Computed values

- LiNi3F7 (C2/c): PBE+U maximum site-projected spin moment 1.840 μ_B
- rhombohedral Cr₂O₃ (R3̄c), (112̄0) biaxial strain, ε = -0.5%: DFT-PBEsol maximum site-projected spin moment 2.516 μ_B, E_strain 0.581 meV per atom, average in-plane normal stress (+ tensile, − compressive) -1.718 GPa [lab value: unstrained Cr2O3 (R-3c): ordered moment 2.76 μB (for Cr, extrapolated to 0 K)]
- Rb2MnV2O7 (P-421m): DFT-r2SCAN maximum site-projected spin moment 4.430 μ_B
- F₃Ti, 2D form, biaxially strained in plane by +2%: DFT-r2SCAN maximum site-projected spin moment 0.912 μ_B, E_strain 3.413 meV per atom, average in-plane stress σ_2D (+ tensile, − compressive) 1.230 N/m
- tetragonal Ca₂CoMoO₆ (I4/m): DFT-r2SCAN maximum site-projected spin moment 2.650 μ_B
- orthorhombic Bi₂Ga₂Mn₂O₉ (Pbam): DFT-r2SCAN maximum site-projected spin moment 3.700 μ_B
- orthorhombic HfO₈V₂W (Cmmm), (001)-layered antiferromagnetic order: DFT (LDA) maximum site-projected spin moment 1.317 μ_B
- tetragonal O₆PbRuSr₂ (I4/m): DFT-r2SCAN maximum site-projected spin moment 1.459 μ_B
- rhombohedral Ag₃Fe₃MnO₈ (R3̄m): PBE+U maximum site-projected spin moment 4.270 μ_B
- CaVCo3B (P6/mmm): DFT-PBE maximum site-projected spin moment 0.000 μ_B
- monoclinic Ge₂Mn₃O₈ (P2₁/c): PBE+U maximum site-projected spin moment 4.600 μ_B
- tetragonal Eu₂In₆Pb₂Rh (P4/mmm): PBE+U maximum site-projected spin moment 6.730 μ_B
- rhodochrosite (CMnO₃): rSCAN (remark: not the ground state) maximum site-projected spin moment 4.302 μ_B [lab value: ordered moment 5 μB (calcite, for Mn)]
- monoclinic ordered Na₀.₂₅Li₀.₇₅NiO₂ (C2/m): PBE+U maximum site-projected spin moment 1.750 μ_B
- tetragonal AsCr₂ (P4/nmm): DFT (LDA) maximum site-projected spin moment 0.868 μ_B [lab value: ordered moment 0.4 μB (Cu2Sb type, for Cr, M(I) site)]
- cubic FeMgNi₄O₈ (F4̄3m): DFT-r2SCAN maximum site-projected spin moment 3.890 μ_B
- rhombohedral NiO₆RhSr₃ (R3̄c): DFT-r2SCAN maximum site-projected spin moment 1.590 μ_B
- trigonal CGaGeV (P3m1), at p = 3 GPa: DFT-PBEsol (remark: doubtful) maximum site-projected spin moment 0.763 μ_B
- orthorhombic Co₅Cr₂Ge₅ (Cmcm): DFT-PBE maximum site-projected spin moment 0.590 μ_B
- orthorhombic BMg₂Mn₂ (Cmcm): DFT-PBE maximum site-projected spin moment 2.780 μ_B
- CrVO4-type PVO4 (Cmcm), spins ferromagnetic: DFT-PBE maximum site-projected spin moment 1.502 μ_B [lab value: PVO4 (Cmcm): ordered moment 0.8 μB (for V, at 2 K, by neutron diffraction, on a powder)]
- trigonal As₂MnO₆ (P3̄1m): PBEsol+U maximum site-projected spin moment 4.620 μ_B
- CsVF6 (P42/mcm): PBE+U maximum site-projected spin moment 0.000 μ_B
- orthorhombic AuFe₂Ge₂ (Pmma): DFT-PBE maximum site-projected spin moment 2.120 μ_B